Hf2Ir6B in Fm-3m | mBEEF | volume: 14.0 Å³/atom
PtCo₈ in I4/mmm | PET-OMat-S (machine-learned potential) | volume: 11.5 Å³/atom
Ag₃Hg₂In₃Te₈ in P-4 | hybrid DFT (HSE06) | volume: 34.5 Å³/atom
RhCo in P2/m | DFT (PBEsol) | volume: 12.1 Å³/atom
Ti₂V₃Cu in R-3m | DFT (PBEsol) | volume: 14.0 Å³/atom
Pb₂CN₂Cl₂ in C2/m | PET-OMAD-S (machine-learned potential) | volume: 20.9 Å³/atom
Hf₅ZrC₄N₂ in C2/m | DFT (r2SCAN) | volume: 12.3 Å³/atom
ScHI2 in Cmcm | HSE06+D3 | volume: 24.1 Å³/atom
ScCr₂W₃ in Cm | hybrid DFT (HSE06) | volume: 14.9 Å³/atom
Tl2GeF6 in P-3m1 | DFT (r2SCAN) | volume: 15.7 Å³/atom
Fe₂CoNi₃ in Cmmm | MEAM (force field) | volume: 11.4 Å³/atom
LiPdH in P4/mmm | DFT (PBEsol) | volume: 9.9 Å³/atom
NaPrO₂ in I4₁/amd | DFT (r2SCAN) | volume: 15.2 Å³/atom
HgMoNi₂ in P4/mmm | DFT (PBEsol) | volume: 13.8 Å³/atom
AlB2-type WB2 in P6/mmm | MS2 | volume: 8.7 Å³/atom; vs experiment: volume = 8.03 Å³/atom (diffraction)
Co₃Ru₃Ni₂Cu₆ in Amm2 | DFT (r2SCAN) (remark: doubtful: it relaxed to a cell whose proportions differ from the given one's by over 8%) | volume: 12.0 Å³/atom
Hf₃AuN in Pm-3m | PET-OMat-S (machine-learned potential) | volume: 17.1 Å³/atom
RbAu₃Se₂ in P-3m1 | AM05 | volume: 30.4 Å³/atom; vs experiment: volume = 28.17 Å³/atom (diffraction)
ScMnS₂ in P4/mmm | DFT (PBEsol) | volume: 16.6 Å³/atom
Ag₃Cu₂ in P4/mmm | DFT (r2SCAN) | volume: 15.0 Å³/atom
calcium metavanadate (CaV₂O₆) in C2/m | hybrid DFT (HSE06) | volume: 15.1 Å³/atom
KNaRu2O6 in C2/c | MACE-MPA-0 (machine-learned potential) (remark: not the ground state; doubtful: it relaxed to a cell whose proportions differ from the given one's by over 8%) | volume: 18.5 Å³/atom
HfTiGe₄ in Amm2 | PET-MAD-S 1.6 (machine-learned potential) | volume: 16.9 Å³/atom
silver gallium telluride (AgGaTe₂) in P-4m2 | DFT (PBEsol) | volume: 29.9 Å³/atom; vs experiment: AgGaTe2 (I-42d): volume = 29.51 Å³/atom (diffraction)